First-principles data

Q: What does GW (G0W0 from PBE) give for strontiofluorite (F2Sr)?
A: The computed minimum direct band gap is 10.30 eV.

Q: What does GLLB-SC give for zinc blende AlSb (+3% uniaxial strain along [110])?
A: The computed minimum direct band gap is 2.342 eV.
As measured, unstrained AlSb (F-43m) has a smallest direct gap of 2.2 eV (Gamma-point gap).

Q: What does GW (G0W0 from PBE) give for Rb2NaRhF6 [Fm-3m]?
A: The computed minimum direct band gap is 5.660 eV.

Q: What does HSE06 give for cubic AlP (+1% biaxial strain in the (001) plane)?
A: The computed minimum direct band gap is 4.040 eV.
In the lab, unstrained AlP (F-43m) shows a smallest direct gap of 3.62 eV (experimental value from Madelung's handbook).

Task: estimate the revPBE result for zinc blende BeS [F-43m, #216] (at 3 GPa).
Answer: computed minimum direct band gap 5.703 eV

Task: estimate the PBE0@PBE result for MgS3Zn2 [I-4m2, #119] (on the lattice of CdZn2S3).
Answer: computed minimum direct band gap 4.228 eV

Task: estimate the HSE06@PBE result for KSbSn [P6_3mc, #186].
Answer: computed minimum direct band gap 0.698 eV

Task: estimate the revPBE result for cooperite (PtS).
Answer: computed minimum direct band gap 0.417 eV
When it is measured, the optical gap is 0.8 eV (298 K).